Simulation summary

When CrCu2 (I4/mmm) (on the lattice of CrAu2) is calculated with DFT (PBEsol), the magnetic moment is 0.00 μB per atom.
We ran r2SCAN meta-GGA on an isolated sheet of C₃NH₅Br (remark: without LO-TO splitting) and found that its highest-frequency Γ mode without LO–TO splitting is 3193 cm⁻¹.
When Sn₃Mn₃Se₂Te₄ (P3m1, #156) is calculated with SevenNet-0 (machine-learned potential) (remark: doubtful: it relaxed to a cell whose proportions differ from the given one's by over 8%; without LO-TO splitting), the highest-frequency Γ mode without LO–TO splitting is 208 cm⁻¹.
We ran DFT-LDA on C₁₀H₁₀Br₆IN₂P (C2/m, #12) (at 3 gigapascals) and found that its cell volume per atom is 12.7 Å3/atom.
We ran r2SCAN meta-GGA on ZrHf₂Al₄ (I4/mmm, #139) and found that its mean density of states in a window of roughly ±0.2 eV centred on E_F is 0.535 states/eV per atom.
We ran rev-vdW-DF2 on TaW₂ReS₈ (Cm, #8) (+2% uniaxial deformation along [001]) and found that its cell volume per atom is 18.1 Å3/atom.
We ran vdW-DF2 on Ta₁₀FeCo (I4/mmm, #139) and found that its mean density of states in a window of roughly ±0.4 eV centred on E_F is 0.982 states/eV per atom, its spin polarization near E_F is 0.89 % and its maximum local spin moment is 0.447 μB.
When Sr₂MgH₆ (P3̄m1, #164) is calculated with vdW-DF-cx, the electron effective mass is 0.40 m₀.
When NaAlSe2 (I4/mcm) is calculated with PBEsol+D3(BJ), the cell volume per atom is 21.4 Å3/atom. As measured, NaAlSe2 (C2/c) has a volume of 24.88 Å³/atom (diffraction).
When MgLaFe₂Sb₂ (P3̄m1, #164) is calculated with MS0 (remark: doubtful), the cell volume per atom is 20.9 Å3/atom.
When Sc₆AlSn (P4/mmm, #123) (+4.5% [001]/[100] shear strain) is calculated with HSE06 hybrid DFT (remark: doubtful: the cells may differ in a second way, such as a distortion that only some of them made, so their differences needn't come from the stated change), the mean density of states in a window of roughly ±0.2 eV centred on E_F is 1.161 states/eV per atom, the strain-induced change in total energy is 5.416 meV per atom and the shear stress τ is 2.110 GPa.
We ran r2SCAN+D3(BJ) on ZnAl₂SnN₄ (P1, #1) and found that its ΔH_f is -0.83 eV per atom.
When Zr₃GeO₈ (I4̄2m, #121) (+0.8% uniaxial deformation along [001]) is calculated with HSE06 hybrid DFT, the cell volume per atom is 11.0 Å3/atom. Experimentally, unstrained Zr3GeO8 (I-42m) has a volume of 10.91 Å³/atom (diffraction).
We ran r2SCAN meta-GGA on ordered Mg₀.₅Zn₀.₅HfPt₂ (R3̄m, #166) and found that its computed band gap is 0.00 eV.
When silicon dioxide (P1, #1) (-1% uniaxial deformation along [100]) is calculated with DFT (PBEsol) (remark: doubtful: it relaxed to a cell whose proportions differ from the given one's by over 8%), the computed E_g^dir is 5.766 eV. Experimentally, unstrained SiO2 (P42/mnm) has an optical gap of 8.75 eV (single crystal, 290 K, optical absorption threshold).
We ran ωB97X on ordered Cd₀.₅Hg₀.₅S (R3m, #160) (biaxial ε_∥ = +0.75%, (101̄0) plane) and found that its computed band gap is 5.42 eV.